We ran DFT (LDA) on tetragonal Cu$_2$Zr$_3$ (I4/mmm) and found that its net moment is 0.0 μB per atom.

When triclinic NbS$_2$ICl (P-1) (gap: HSE06, wavelength: 1550, thickness: 500) is calculated with r2SCAN with independent particles and HSE06's gap, the electronic permittivity by independent particles is 6.35.

When orthorhombic AlGaInLu (Pmmm) is calculated with DFT (r2SCAN), the volume is 20 Å³ per atom.

We ran DFT (r2SCAN) on cubic GaZnCu (F-43m) and found that its bulk modulus is 96 GPa.

When rhombohedral AlScCO (R-3m) (gap: HSE06, wavelength: 589, thickness: 500) is calculated with r2SCAN with independent particles and HSE06's gap, at 589 nm, the refractive index at 589 nm is 2.87 and the birefringence at 589 nm is 0.163.

We ran optB86b-vdW on orthorhombic GaC$_2$N$_3$ (Cmcm) and found that its calculated least direct gap is 2.47 eV.

We ran DFT (r2SCAN) on orthorhombic ZnBePt (Cmcm) and found that its density is 12.23 g/cm³, its cohesive energy is 4.18 eV/atom and its states at Fermi level is 0.224 per eV per atom.

We ran r2SCAN+rVV10 on triclinic TaWO$_7$Cl (P-1) and found that its density is 6.12 g/cm³, its energy above competing phases is 111 meV/atom and its cohesive energy is 5.75 eV/atom.

When monoclinic BiNaS$_2$ (C2/c) is calculated with hybrid DFT (HSE06), the calculated least direct gap is 1.49 eV. In experiments on BiNaS2 (alloy, Fm-3m), the band gap is 1.4 eV (nanostructure, optical absorption).

We ran DFT (r2SCAN) on RbNbB2O6 (Pmn21) and found that its density is 3.49 g/cm³, its energy above competing phases is -8 meV/atom and its cohesive energy is 6.36 eV/atom.

We ran PBEsol, at 300 K with vibrations on rhombohedral Zn$_{17}$Tm$_2$ (R-3m) and found that its volume at 300 K with vibrations by PBEsol is 15.27 Å³ per atom. When it is measured, the volume is 15.91 Å³/atom (diffraction).

When BaCuSi (P-6m2) is calculated with linear response in PBEsol, the electron-phonon coupling λ is 0.54.

We ran DFT (r2SCAN) on tetragonal Ca$_2$Sr (I4/mmm) and found that its volume is 47 Å³ per atom.

When orthorhombic Ca$_2$SiO$_4$ (Pna2$_1$) is calculated with DFT (r2SCAN), the net moment is 0.0 μB per atom.

We ran DFT (r2SCAN) on trigonal Ag$_3$IrC$_6$N$_6$ (P-31m) and found that its electronic permittivity is 3.23, its lowest optical vibration at Γ is 36 cm⁻¹ and its highest vibration at Γ, with the longitudinal shift is 2281 cm⁻¹.

We ran r2SCAN+rVV10 on orthorhombic CuCs$_3$TeS$_9$ (Cmce) and found that its net moment is 0.0 μB per atom.

We ran r2SCAN+rVV10 on shandite-type Pb$_2$Pd$_3$S$_2$ and found that its density is 9.30 g/cm³, its energy above competing phases is 7 meV/atom, its cohesive energy is 4.15 eV/atom and its states at Fermi level is 0.29 per eV per atom. Experimentally, Pb2Pd3S2 (laflammeite, monoclinic) has a density of 9.41 g/cm³ (natural mineral, calculated from X-ray cell).

When CaSnF6 (R-3) is calculated with hybrid DFT (HSE06), the calculated band gap is 8.2 eV.

We ran r2SCAN, from the Fermi surface on rhombohedral GaRh$_3$Y$_2$ (R-3m) and found that its mean plasma frequency is 3.92 eV.

We ran r2SCAN+rVV10 with independent particles and HSE06's gap, at long wavelengths on monoclinic Ag$_3$CsS$_2$ (C2/m) and found that its long-wave birefringence by independent particles is 0.062 and its long-wave refractive index by independent particles is 2.55.

We ran DFT (r2SCAN) on tetragonal La$_4$PoO$_4$Se (P4/mmm) and found that its density is 6.87 g/cm³, its energy above competing phases is 9 meV/atom and its cohesive energy is 6.47 eV/atom.

When Tl2Te2Br (Immm) is calculated with r2SCAN+rVV10, from the optical spectrum, the plasma energy of the free electrons is 5.59 eV.

When rhombohedral WNbLiO$_6$ (R3) is calculated with DFT (r2SCAN), the density is 5.98 g/cm³ and the energy above competing phases is 19 meV/atom.

When Nb3ReCo2 (Fmm2) is calculated with PBEsol with the coupling to phonons, the Sommerfeld coefficient γ is 28.28 mJ/(mol K²).